Computed values

4H-zinc(II) sulfide / HSE06@PBE / theoretical bandgap: 3.35 eV [experimental value: band gap = 3.85 eV (4H)]
NbZrTi2O8 (Pmm2, orthorhombic) / DFT (PBEsol) / largest local magnetic moment (spin contribution): 0.279 μB
SnPtS3Se, sheet / DFT-LDA (remark: doubtful) / ionization potential (IP): 6.28 eV
Mg3ZnO4 (Pm-3m, cubic), -3% uniaxial strain along [111] / rigid-ion Morse (force field) / atomic volume: 9.3 Å^3/atom
Mg2SnTe3 (Immm, orthorhombic) / MACE-MPA-0+D3(BJ) (machine-learned potential) (remark: without LO-TO splitting) / top zone-centre optical mode: 199 cm^-1
MnFe (P4/mmm), -1.5% biaxial strain in the (100) plane / MEAM (force field) / atomic volume: 11.9 Å^3/atom
MnFePtCo5 (Pmmm, orthorhombic), -1.2% uniaxial strain along [001] / DFT (PBEsol) (remark: doubtful) / electronic DOS in a window of about ±0.2 eV centered on the Fermi energy: 1.501 states/eV per atom / spin polarization around the Fermi energy: -2.10 %
Mg14AlGa (Amm2), +3% shear strain between [100] and [001] / r2SCAN meta-GGA / electronic DOS in a window of about ±0.4 eV centered on the Fermi energy: 0.357 states/eV per atom
cristobalite-type boron phosphate / r2SCAN meta-GGA (remark: doubtful) / harmonic mean of the directional hole effective masses: 3.662 m₀
body-centered cubic potassium metal, at 4 GPa / AM05 / electronic DOS in a window of about ±0.2 eV centered on the Fermi energy: 0.684 states/eV per atom / avg. Fermi velocity v_F: 7.764 10⁵ m/s / direction-averaged Drude plasma frequency: 4.794 eV / orientation-averaged ρλ product: 16.50 10⁻¹⁶ Ω m² [experimental value: K (bcc, Im-3m) at ambient pressure: plasma energy = 3.72 eV (optical)]
Nb3HfO8 (Cmmm) / DFT (PBE) / theoretical bandgap: 0.00 eV
Fe5Co4Ni (Cmmm, orthorhombic), +2.4% biaxial strain in the (001) plane / EAM (force field) / atomic volume: 11.5 Å^3/atom
CrNbS2Se2 (P2/m), +2.4% uniaxial strain along [010], other dimensions held / vdW-DF2 / theoretical bandgap: 0.00 eV
Al8C3Sn3 (C2/m, monoclinic), at 5 GPa / DFT (PBEsol) / lattice parameter along the a axis: 21.37 Å / cell length b: 3.207 Å / cell parameter along the c axis: 6.999 Å / ρ_calc: 4.412 g/cc / average nearest-neighbor distance ⟨d_NN⟩: 2.121 Å / shortest Sn–neighbor distance in the first coordination shell: 2.600 Å
Cd3GeS4 (R3m, rhombohedral) / PET-OMAD-S (machine-learned potential) / formation energy: -0.49 eV/atom
Sn4SSeTe2 (Pmm2, orthorhombic) / PET-MAD-S 1.6 (machine-learned potential) / formation energy: -0.33 eV/atom
TaWN2 (Pmm2, orthorhombic), Pmm2 order with 50% unlike pairs / DFT (PBEsol) / atomic volume: 10.3 Å^3/atom
CaCoCO2 (P4/mmm, tetragonal) / DFT (PBEsol) / electronic DOS in a window of about ±0.2 eV centered on the Fermi energy: 0.647 states/eV per atom / spin polarization around the Fermi energy: -46.22 % / largest local magnetic moment (spin contribution): 0.662 μB
potassium hexachlorostannate(IV) (Fm-3m, cubic), +2.4% uniaxial strain along [110] / PW91 / E(ε) − E(0): 0.534 meV atom⁻¹ / stress along the uniaxial loading direction (positive for tension): 0.301 GPa
alpha-NaFeO2-type LiInSe2 (R-3m) / DFT (PBE) / atomic volume: 22.1 Å^3/atom
hafnium disulphide (Pa-3, cubic) / PET-MAD-S 1.6 (machine-learned potential) / atomic volume: 20.6 Å^3/atom
HfSi2N4 (Cc, monoclinic), -2.4% uniaxial strain along [100] / DFT (PBE) / lattice parameter along the a axis: 6.119 Å / cell length b: 9.738 Å / cell parameter along the c axis: 5.730 Å / ρ_calc: 6.400 g/cc / average nearest-neighbor distance ⟨d_NN⟩: 1.762 Å / shortest Si–neighbor distance in the first coordination shell: 1.668 Å
HfSSe (P2/m) / MACE-MPA-0+D3(BJ) (machine-learned potential) (remark: without LO-TO splitting) / top zone-centre optical mode: 307 cm^-1
HgZn7SeTe7 (Pm, monoclinic), +2% uniaxial strain along [001] / DFT (PBE) / m_e*: 0.06 m₀
Sn2Si5C2Ge5 (R3m), -2% uniaxial strain along [0001] / r2SCAN meta-GGA / electronic DOS in a window of about ±0.4 eV centered on the Fermi energy: 0.090 states/eV per atom
Mo2S3Se, two-dimensional crystal, -1% biaxial strain in its plane / GFN1-xTB (tight binding) / E(ε) − E(0): 2.065 meV atom⁻¹ / average in-plane stress σ_2D (+ tensile, − compressive): -1.074 N/m
HfZrTi2O8 (Pmm2, orthorhombic), at 7.5 GPa / DFT (PBEsol) / atomic volume: 9.9 Å^3/atom
wolframite nickel(II) tungstate, +1.5% uniaxial strain along [001] / PBEsol+U / largest local magnetic moment (spin contribution): 1.791 μB [experimental value: unstrained NiWO4 (P2/c): ordered moment = 2.25 μB (single crystal, for Ni, single-crystal neutron diffraction)]
VSiC2 (P63mc, hexagonal), -2.25% uniaxial strain along [1-100] / DFT (PBEsol) / atomic volume: 10.7 Å^3/atom
NaCuSe (P4/nmm, tetragonal), +1% uniaxial strain along [110] / DFT (PBEsol) (remark: without LO-TO splitting) / top zone-centre optical mode: 193 cm^-1
AuCuIn8 (C222, orthorhombic) / WC (remark: doubtful: it includes the strain energy of another functional's geometry) / formation energy: -0.05 eV/atom
HfSiC2 (P63mc, hexagonal) / SCAN (remark: doubtful: it includes the strain energy of another functional's geometry) / formation energy: -0.19 eV/atom